compound & symmetry & system & theory & remark & result & measured \\
\hline
B2 RbCl & - & lattice parameters set to CsCl values & DFT (PBEsol) & - & mean nearest-neighbor separation 3.526 angstrom; mean distance d$_{avg}$ of the 8 nearest atoms from the Rb site 3.526 angstrom & - \\
LuBr$_{2}$ & Fm$\bar{3}$m, cubic & - & AM05 & - & density of states N(E) averaged over approximately E$_{F}$ ± 0.2 eV 0.869 states/eV per atom; average Fermi velocity 3.605 10⁵ m/s & - \\
Si$_{2}$CSn & Fmm2, orthorhombic & - & DFT (PBE) & without LO-TO splitting & highest phonon wavenumber at q = 0 (without LO–TO splitting) 668 1/cm & - \\
MoCo2Ag & P4/mmm & - & DFT (PBE) & - & density of states N(E) averaged over approximately E$_{F}$ ± 0.2 eV 1.263 states/eV per atom; average Fermi velocity 2.327 10⁵ m/s & - \\
AuIn$_{2}$ & Fm$\bar{3}$m, cubic & biaxially strained by -1% in the (001) plane & PBEsol+D3(BJ) & - & calculated electronic band gap 0.0 eV & unstrained AuIn2 (Fm-3m): band gap 0 eV (a metal, no gap) \\
TaTiCo$_{6}$ & P$\bar{6}$m2, hexagonal & - & DFT (PBEsol) & - & ρ$_{calc}$ 10.69 g/cc; mean nearest-neighbor separation 2.442 angstrom; cell length a 5.065 angstrom; unit-cell parameter c 4.071 angstrom; mean distance d$_{avg}$ of the 12 nearest atoms from the Ti site 2.537 angstrom & - \\
ScGaAlN$_{3}$ & P3m1, trigonal & - & DFT (PBEsol) & - & formation energy -1.2 eV per atom & - \\
perovskite Ti$_{3}$AlC & - & - & DFT (PBEsol) & - & isotropic Poisson ratio (VRH) 0.227; longitudinal wave velocity of the polycrystalline aggregate 8.486 km s⁻¹; polycrystalline shear wave velocity 5.043 km s⁻¹; Debye temperature derived from elastic moduli 686.4 K & Poisson's ratio 0.25 (powder) \\
3C-SiC & F-43m & +3% biaxial strain in the (110) plane & SevenNet-l3i5 (machine-learned potential) & - & energy difference ΔE with respect to the unstrained lattice 25.60 meV atom⁻¹; half-trace of the in-plane stress tensor (compression negative) 12.68 GPa & - \\
Mo & Im-3m & +3% shear strain between [110] and [001] & DFT (PBEsol) & - & electron-phonon coupling constant λ 0.432; electron mean free path at 300 K 12.62 nm & Mo (bcc, Im-3m): electron–phonon coupling constant 0.41 (by McMillan's formula, Coulomb pseudopotential taken as 0.13) \\
TiPdSi & F$\bar{4}$3m, cubic & - & DFT (PBEsol) & without LO-TO splitting & highest phonon wavenumber at q = 0 (without LO–TO splitting) 293 1/cm & - \\
half-Heusler MgPdSb & F$\bar{4}$3m, cubic & - & DFT (PBEsol) & - & ρ$_{calc}$ 6.814 g/cc; mean nearest-neighbor separation 2.714 angstrom; cell length a 6.267 angstrom; mean distance d$_{avg}$ of the 8 nearest atoms from the Pd site 2.714 angstrom & a = 6.284 Å (polycrystal, powder XRD) \\
Mo3Al & Pm-3m & - & r2SCAN meta-GGA & without LO-TO splitting & highest phonon wavenumber at q = 0 (without LO–TO splitting) 340 1/cm & - \\
cubic BAs & F-43m & - & GW (G₀W₀@PBEsol) & - & calculated electronic band gap 1.8 eV & band gap 1.83 eV (zincblende, single crystal, UV-Vis transmission) \\
delafossite CuAlO2 & R-3m & +0.5% biaxial strain in the (0001) plane & DFT (PBEsol) & doubtful & c-axis component of the lattice thermal conductivity tensor at 300 K 69.25 W/m·K & unstrained CuAlO2 (delafossite, R-3m): thermal conductivity 3.5 W/(m K) (298 K) \\
A7 Sb & - & biaxially strained by +1% in the (0001) plane & SevenNet-0 (machine-learned potential) & - & energy difference ΔE with respect to the unstrained lattice 1.161 meV atom⁻¹; half-trace of the in-plane stress tensor (compression negative) 0.563 GPa & - \\
PbSb2O6-type SrSb2O6 & P-31m & - & DFT (PBEsol) & - & CBM effective mass 0.40 m0 & - \\
Ga$_{3}$P$_{2}$As & I$\bar{4}$m2, tetragonal & - & r2SCAN+D3(BJ) & - & calculated electronic band gap 1.8 eV & - \\
omega-phase Ti & - & 3 GPa & DFT (PBE) & - & average Fermi velocity 2.424 10⁵ m/s & - \\
ordered Sc$_{0.5}$In$_{0.5}$N & P4/mmm, tetragonal & biaxially strained by -1% in the (001) plane & HSE06 hybrid DFT & - & calculated electronic band gap 1.8 eV & - \\
ordered Mg$_{0.5}$Zn$_{0.5}$S$_{0.5}$Se$_{0.5}$ & P3m1, trigonal & - & DFT (PBEsol) & - & CBM effective mass 0.17 m0 & - \\
NbIr & P4/mmm & - & PET-OMAD-S (machine-learned potential) & - & bulk modulus B 253 GPa & bulk modulus 301 GPa (CuAu type) \\
MgCd$_{2}$S$_{3}$ & P3m1, trigonal & - & PET-OMAD-S (machine-learned potential) & - & shear modulus (VRH average) 16.78 GPa; Hill Young's modulus E$_{H}$ 45.93 GPa; single-crystal elastic constant C11 86.15 GPa; single-crystal elastic constant C12 47.17 GPa; single-crystal elastic constant C13 41.75 GPa; single-crystal elastic constant C33 91.61 GPa & - \\
rock-salt PbTe & Fm-3m & +1.5% biaxial strain in the (001) plane & DFT (PBE) & - & energy difference ΔE with respect to the unstrained lattice 4.921 meV atom⁻¹; half-trace of the in-plane stress tensor (compression negative) 1.499 GPa & - \\